compound & space group & system & functional & result & measured \\
\hline
inverse perovskite Er$_3$InN & - & - & DFT-PBEsol & mean atomic volume 21.5 A^3/atom & volume 21.25 Å³/atom (diffraction) \\
rhombohedral ordered Ba$_{0.5}$Sr$_{0.5}$F & R$\bar{3}$m, rhombohedral & +3% biaxial strain in the (0001) plane, other dimensions held & DFT-PBEsol & density of states within about 0.2 eV of the Fermi energy 0.277 states/eV per atom; average Fermi velocity 2.620 10⁵ m/s; strain energy 12.43 meV/atom; avg. in-plane stress (+ = tension) 2.249 GPa & - \\
IrCu8 & I4/mmm & - & OFR2 & density of states within about 0.2 eV of the Fermi energy 0.461 states/eV per atom & - \\
rhombohedral Nb$_2$Ta$_3$V & R$\bar{3}$m, rhombohedral & - & DFT-HSE06 & density of states within about 0.4 eV of the Fermi energy 0.920 states/eV per atom; Γ-point frequency of the computational cell's topmost phonon branch 312.1 cm^-1; mixing energy relative to NbV$_2$ and NbTa$_2$ in the Fd$\bar{3}$m structure -3.917 meV/atom & - \\